Computed values

1. 4H-ZnS (P63mc), at 7.5 GPa: G0W0+BSE refractive index at 589 nm including excitonic effects 2.477 [observed: ZnS (β, F-43m) at ambient pressure: refractive index = 2.4]
2. Sn2HfTe6 (C2/m, monoclinic): optB86b-vdW density of states N(E) averaged over approximately E_F ± 0.2 eV 0.688 states/eV per atom
3. Pd5Pb (R32): PBEsol+DMFT largest paramagnetic-state d-shell local moment at long times 0.029 Bohr magnetons, largest instantaneous d-shell moment m_inst 0.664 Bohr magnetons, m*/m_band 1.068
4. BaMgGe (P4/nmm, tetragonal): HSE06 computed band gap 0.00 eV
5. YZrTe (P4/nmm): HISS density of states N(E) averaged over approximately E_F ± 0.2 eV 0.398 states/eV per atom
6. In5AlP4As2 (P3m1, trigonal): PBEsol lowest optical-branch frequency at the BZ center (negative for an imaginary mode) 31.46 cm^-1
7. CuAgHgSnSe2Te2 (C2), -0.8% biaxial strain in the (010) plane: PET-OMat-S (machine-learned potential) lowest optical-branch frequency at the BZ center (negative for an imaginary mode) 25.77 cm^-1
8. LaNi2As2 (Fmmm): PBEsol density of states N(E) averaged over approximately E_F ± 0.4 eV 0.510 states/eV per atom
9. Ru (Pm-3n, cubic): HSE12 (remark: without LO-TO splitting) highest optical phonon frequency at Γ 303 cm^-1
10. Sr4PbSe5 (I4/m, tetragonal): mBEEF m_e* 0.25 m_0
11. Sc2SnC (R-3m, rhombohedral): SevenNet-0 (machine-learned potential) mean atomic volume 18.4 A^3/atom
12. BaCa2I4Br2 (C2): r2SCAN formation energy per atom -2.20 eV atom⁻¹
13. RuGa2 (Fddd), +0.75% biaxial strain in the (001) plane: WC strain energy per atom 1.411 meV atom⁻¹, mean biaxial stress (tension positive) 2.100 GPa
14. Ge2As2Te5 (P-3m1, trigonal), (10-10)-plane biaxial strain: -2.4%: rVV10 lowest optical-branch frequency at the BZ center (negative for an imaginary mode) -87.81 cm^-1
15. AuNO2F6 (P2/m, monoclinic), under 2 GPa: r2SCAN+D3(BJ) (remark: doubtful) mean atomic volume 11.9 A^3/atom
16. CdZnS2 (R3m, rhombohedral): AM05 mean atomic volume 21.9 A^3/atom
17. BiSb3O8 (C2, monoclinic), (001)-plane biaxial strain: +3%: r2SCAN (remark: without LO-TO splitting) highest optical phonon frequency at Γ 763 cm^-1
18. ScMgPt2Al (I-4m2, tetragonal): r2SCAN crystallographic density D_x 9.045 g/cm³, mean nearest-neighbour distance 2.662 Å, a-axis lattice constant 3.838 Å, unit cell dimension c 12.12 Å, average nearest-neighbor distance at the 16-coordinate Sc site 3.302 Å
19. Rh2CdHg3 (Cmmm, orthorhombic), uniaxially strained by +3% along [010], zero transverse strain: HISS+SOC density of states N(E) averaged over approximately E_F ± 0.2 eV 0.247 states/eV per atom, strain energy per atom 7.966 meV atom⁻¹, uniaxial stress (tension positive) 4.533 GPa
20. CdHgSTe (Pmm2, orthorhombic), (001)-plane biaxial strain: +1.6%: WC computed band gap 0.00 eV
21. Sn2GeSi5 (P-42m, tetragonal): r2SCAN m_e* 0.14 m_0
22. SnGe3C2 (Cm), at 4 GPa: HSE12s mean atomic volume 15.7 A^3/atom
23. TlPbTeCl (R3m, rhombohedral): rSCAN computed min. direct gap 1.203 eV
24. KZnP (P63/mmc, hexagonal): r2SCAN mean atomic volume 24.1 A^3/atom [observed: volume = 24.48 Å³/atom (diffraction)]